{"compound": "GaTiTe", "space_group": "I4/mmm", "method": "DFT (r2SCAN)", "volume [Å³ per atom]": 19.4}
{"compound": "AgTe2", "space_group": "P-421m", "method": "DFT (r2SCAN)", "volume [Å³ per atom]": 29.7}
{"compound": "Al4Hg2Po3Te5", "space_group": "Pm, #6", "method": "r2SCAN+rVV10", "volume [Å³ per atom]": 33.2}
{"compound": "PTe3TlZn3", "space_group": "R3m, #160", "method": "r2SCAN+rVV10", "volume [Å³ per atom]": 27.8}
{"compound": "GaLi2O4Sc", "space_group": "I-4m2, #119", "method": "DFT (r2SCAN)", "volume [Å³ per atom]": 9.4}
{"compound": "RhSn2", "space_group": "I4/mcm, #140", "method": "DFT (PBE)", "volume [Å³ per atom]": 20.2, "measured": "volume = 19.37 Å³/atom (diffraction)"}
{"compound": "Cs2ThBr6", "space_group": "Fm-3m", "method": "DFT (r2SCAN)", "volume [Å³ per atom]": 40.3}
{"compound": "B12Na", "space_group": "Fm-3m, #225", "method": "DFT (PBE)", "volume [Å³ per atom]": 8.1}